cuprous oxide (Pn-3m), (111) surface, 9.8 Å thick by HSE03 -> electron affinity 3.89 eV; vs expt.: Cu2O (cuprite, Pn-3m): electron affinity 3.1 eV (300 K, approximate)
B4N3P (R-3m), sheet, 3 layers by DFT (LDA) (remark: doubtful) -> electron affinity 3.54 eV
Al₃PAs₂ (Cc), (010) surface, 17.9 Å thick by DFT-PBEsol -> electron affinity 4.56 eV
indium monosulfide, two-dimensional (2D) nanosheet by HSE06@PBE -> electron affinity 4.29 eV
6H-PbI2 (P3m1), sheet, 2 layers by HSE06@PBE -> electron affinity 3.60 eV
Ruddlesden-Popper strontium orthotitanate (I4/mmm), (001) surface, 6.3 Å thick by DFT-PBEsol -> electron affinity 2.13 eV
ordered Hf₀.₅Ti₀.₅O₂ (Pmn2₁), (100) surface, 3.9 Å thick by DFT-PBEsol -> electron affinity 3.26 eV
InAlN2 (P3m1), (11-20) surface, 8.2 Å film by DFT (LDA) -> electron affinity 4.52 eV
CuPt-type In₀.₅Ga₀.₅As, (11-20) surface, 4.2 Å thick by DFT-PBE -> electron affinity 3.66 eV
SnGeSeTe (R3m), (11-20) surface, 4.2 Å film by DFT-PBE -> electron affinity 3.87 eV
Bi₅SbSeTe₈, two-dimensional (2D) nanosheet by HSEsol -> electron affinity 4.46 eV
Mg₂PCl (P-6m2), (11-20) surface, 9.0 Å thick by DFT-PBEsol -> electron affinity 3.28 eV
ZrTi3O8 (Cmmm), (010) surface, 9.8 Å film by DFT (LDA) -> electron affinity 5.79 eV
SbAsO4 (P21/m), sheet, 1 layer by PBEsol+D3(BJ) -> electron affinity 2.70 eV
α-germanium selenide, two-dimensional (2D) nanosheet, number of layers: 3 by DFT-r2SCAN -> electron affinity 3.62 eV; vs expt.: GeSe (Pnma): electron affinity 4.27 eV (ionisation energy less the band gap)
HfZrSnSeS₅, two-dimensional (2D) nanosheet by optB88-vdW -> electron affinity 5.78 eV
matlockite PbFCl, (100) surface, 10.2 Å thick by PBE+SOC -> electron affinity 3.33 eV
CuAlI₄ (C2/m), two-dimensional (2D) nanosheet, number of layers: 2 by PBE+D3(BJ) -> electron affinity 4.21 eV
wurtzite indium antimonide (P6₃mc), (10-10) surface, 11.8 Å thick by DFT (LDA) -> electron affinity 4.15 eV; vs expt.: InSb (F-43m): electron affinity 4.59 eV
ordered W₀.₅Mo₀.₅Se₂ (Pmmn), two-dimensional (2D) nanosheet, number of layers: 2 by r2SCAN+D3(BJ) -> electron affinity 3.88 eV
ordered Ga₀.₅Al₀.₅N (Pmc2₁), (010) surface, 16.3 Å thick by DFT-PBE -> electron affinity 3.46 eV
ordered Na₀.₅Li₀.₅C (Imm2), (100) surface, 4.1 Å thick by HSE06@PBE -> electron affinity 0.78 eV
alpha-quartz SiO2 (P3221), (0001) surface, 11.0 Å film by DFT (LDA) -> electron affinity 5.08 eV; vs expt.: SiO2 (amorphous): electron affinity 0.9 eV (300 K, approximate)
MgTaNbO₆ (P-42₁m), (101) surface, 8.4 Å thick by DFT-PBEsol -> electron affinity 4.87 eV